DFT results

formula, space group, system, method, theoretical band gap [eV], lab value
indium scandium nitride InScN₂, "P6̄m2, #187", -, HSE06, 1.2, -
indium gallium arsenide In₆GaAs₇, "R3, #146", -, GW (G0W0 from r2SCAN), 0.4, -
copper chromium selenide Cu₂CrSe₄, "Aem2, #39", -, rev-vdW-DF2, 0.0, -
TaMnPd₆ intermetallic, "P4/mmm, #123", pressure: 10 GPa, HSE12, 0.0, -
Mo₅Ag₃Ni₂ intermetallic, "Cm, #8", pressure: 10 GPa, HSE06, 0.0, -
CdSiCl₆, "R3̄, #148", -, HSE06, 3.7, -
Hf₂SnS₅Se, "P3m1, #156", biaxially strained by +1.5% in the (0001) plane, rev-vdW-DF2, 0.6, -
Ni₂V₂Si₃Ge, "P4mm, #99", -, AM05, 0.0, -
barium lanthanum tantalum oxide Ba₂LaTaO₆, "P2₁/c, #14", -, HSE06, 5.1, -
CoNi7, Fm-3m, -1.5% biaxial strain in the (001) plane, LDA, 0.0, -
Bi₂Se₂Te, "R3m, #160", biaxially strained by +3% in the (0001) plane, evGW0@r2SCAN, 0.5, "unstrained Bi2Se2Te (alloy, R-3m): band gap 0.25 eV (ARPES at 10-80 K)"
hafnium titanium oxide HfTi₃O₈, "Cm, #8", biaxially strained by +1% in the (100) plane, PBE0, 4.4, -